When a sheet of W2SSe3 is calculated with HSE06@PBE (remark: doubtful), the ionization potential is 5.21 eV.
We ran SevenNet-0 (machine-learned potential) on rhombohedral ordered Cd₀.₅Zn₀.₅O (space group R-3m) and found that its volume per atom is 11.9 Å3/atom.
When trigonal Ti₃Mo₃C₄Si₂ (space group P3m1) (+1.6% biaxial strain in the (0001) plane, other dimensions held) is calculated with GGA-PBEsol, the average distance from each atom to its closest neighbor is 2.206 Å, the shortest Ti–neighbor distance in the first coordination shell is 2.101 Å and the longest center-to-vertex distance in the Ti coordination polyhedron is 2.201 Å.
We ran PBE+D4 on orthorhombic AuAgGa₄ (space group Pmn2₁) (remark: doubtful: the average over energy may be far from the value at the Fermi level itself, and can even change the other way) and found that its DOS within ~0.4 eV of E_F is 0.328 states/eV per atom.
We ran DFT-LDA on orthorhombic ordered Sn₀.₇₅Ge₀.₂₅O₂ (space group Pmmm) (-1.5% biaxial strain in the (001) plane) and found that its calculated smallest direct gap is 0.762 eV.
When zincblende GaSb (+1.5% biaxial strain in the (110) plane) is calculated with GGA-PBE, the volume per atom is 30.7 Å3/atom.
When a sheet of ordered SnS₁.₈Se₀.₂ (+3% biaxial strain in its plane) is calculated with r²SCAN, the calculated smallest direct gap is 1.592 eV.
We ran r²SCAN on tetragonal Ti₂Fe₄SnC (space group P4/mmm) (remark: doubtful: the average over energy may be far from the value at the Fermi level itself, and can even change the other way) and found that its DOS within ~0.2 eV of E_F is 0.132 states/eV per atom.
When hexagonal VMo₂N₃ (space group P6₃/mmc) is calculated with SevenNet-0 (machine-learned potential), the lowest zone-centre optic mode frequency (negative when imaginary) is 67.37 1/cm.
We ran GGA-PBE on orthorhombic K₂CuSb (space group Cmcm) (+2% biaxial strain in the (001) plane) and found that its average electron effective mass is 0.24 m_e.
We ran mBJ on forsterite (Mg₂SiO₄) (+0.75% uniaxial strain along [100]) and found that its calculated smallest direct gap is 7.183 eV. In experiments on unstrained Mg2SiO4 (forsterite, Pnma), the band gap is 8.7 eV (300 K, normal-incidence specular reflectance).
We ran GGA-PBEsol on rhombohedral Hf₂Ti₂CrC₅ (space group R-3m) (+2% biaxial strain in the (0001) plane, other dimensions held) and found that its ΔE vs. the undeformed cell is 16.30 meV atom⁻¹ and its mean in-plane stress (negative in compression) is 12.09 GPa.
When ReRu3 (space group P63/mmc) (+2.25% biaxial strain in the (10-10) plane, other dimensions held) is calculated with GGA-PBE, the calculated energy gap is 0.00 eV.
We ran GGA-PBE on In5Ga2P4As3 (space group R3m) (+2% biaxial strain in the (11-20) plane) and found that its volume per atom is 26.9 Å3/atom.
We ran GGA-PBE on AuLaSSe (space group Amm2) (at 1 GPa) and found that its DOS within ~0.2 eV of E_F is 0.209 states/eV per atom and its mean Fermi velocity ⟨v_F⟩ is 9.038 10⁵ m/s.
When monoclinic InGa₇Se₄S₄ (space group Cm) is calculated with PBE+D3(BJ), the average electron effective mass is 0.15 m_e.
We ran PBE+U on monoclinic CsAgCrO₃ (space group C2/c) and found that its length of lattice vector a is 6.431 Å, its b is 13.31 Å, its cell parameter along the c axis is 5.576 Å and its conventional unit cell angle β is 100.4 °.
We ran GGA-PBE on trigonal AlInGa₂O₆ (space group P-3m1) and found that its calculated energy gap is 1.86 eV.
We ran revPBE on monoclinic ordered W₀.₅Mo₀.₅Si₂ (space group C2/m) and found that its DOS within ~0.2 eV of E_F is 0.085 states/eV per atom.
When w-BN (-2.25% biaxial strain in the (0001) plane) is calculated with GW (G₀W₀@PBEsol), the calculated energy gap is 6.53 eV. As measured, unstrained BN (phase not stated) has a band gap of 6.0 eV.
We ran GGA-PBE on monoclinic InGaAl₂N₄ (space group Cm) (+1.6% biaxial strain in the (001) plane, other dimensions held) and found that its calculated energy gap is 1.64 eV.
When tetragonal Li₂LuInO₄ (space group I-4m2) (on the lattice of Li2ScInO4) is calculated with GGA-PBEsol, the lowest zone-centre optic mode frequency (negative when imaginary) is 83.57 1/cm.
We ran GGA-PBEsol on monoclinic HfNb₂MoN₄ (space group P2/m) (+3% biaxial strain in the (001) plane) and found that its longest center-to-vertex distance in the Nb coordination polyhedron is 2.252 Å and its ε_⊥ (normal to the (001) plane) is -1.416 %.
When monoclinic LiMnS₂ (space group C2/m) is calculated with MACE-MPA-0 (machine-learned potential) (remark: not the ground state; doubtful), the formation energy per atom is -0.88 eV/atom.
When Pb4SnSe3Te2 (space group Cm) is calculated with PW91 (remark: doubtful), the average electron effective mass is 0.12 m_e.
We ran GGA-PBEsol on rhombohedral TiTa₂NbC₄ (space group R3m) (-1% biaxial strain in the (0001) plane) and found that its ε_⊥ (normal to the (0001) plane) is 0.676 %.
When zinc-blende CdTe (space group F-43m) (+0.5% uniaxial strain along [001]) is calculated with GW (G₀W₀@PBE), the calculated smallest direct gap is 1.257 eV. When unstrained CdTe (zinc blende, F-43m) is measured, the band gap is 1.5 eV.
When rhombohedral Ba₂BiTaO₆ (space group R-3) (+2% uniaxial strain along [0001], other dimensions held) is calculated with PBE0@PBE, the calculated energy gap is 4.46 eV. Measurements on Ba2BiTaO6 (R-3) find a band gap of 3.2 eV (film, 40 nm, optical absorption).
We ran PBE+D3(BJ) on trigonal WReS₃Se (space group P3m1) and found that its formation energy per atom is -0.57 eV/atom.
We ran PET-OMat-S+D3(BJ) (machine-learned potential) on rhombohedral Sb₂Te₃ (space group R-3m) and found that its Hill shear modulus is 15.49 GPa, its Hill Young's modulus E_H is 38.70 GPa, its elastic stiffness c11 is 54.60 GPa, its elastic stiffness c12 is 12.31 GPa, its elastic stiffness c13 is 19.42 GPa and its elastic stiffness c33 is 28.15 GPa. Experimentally, Sb2Te3 (R-3m) has a shear modulus of 18 GPa (polycrystal, 300 K, resonant ultrasound) and a Young's modulus of 45 GPa (polycrystal, 300 K, resonant ultrasound).
When hexagonal MoVSe₄ (space group P-6m2) (-1.5% biaxial strain in the (0001) plane) is calculated with DFT-LDA, the largest on-site spin moment is 0.640 Bohr magnetons.
When trigonal HgZn₃S₃Se (space group P3m1) is calculated with GGA-PBE, the calculated smallest direct gap is 0.744 eV.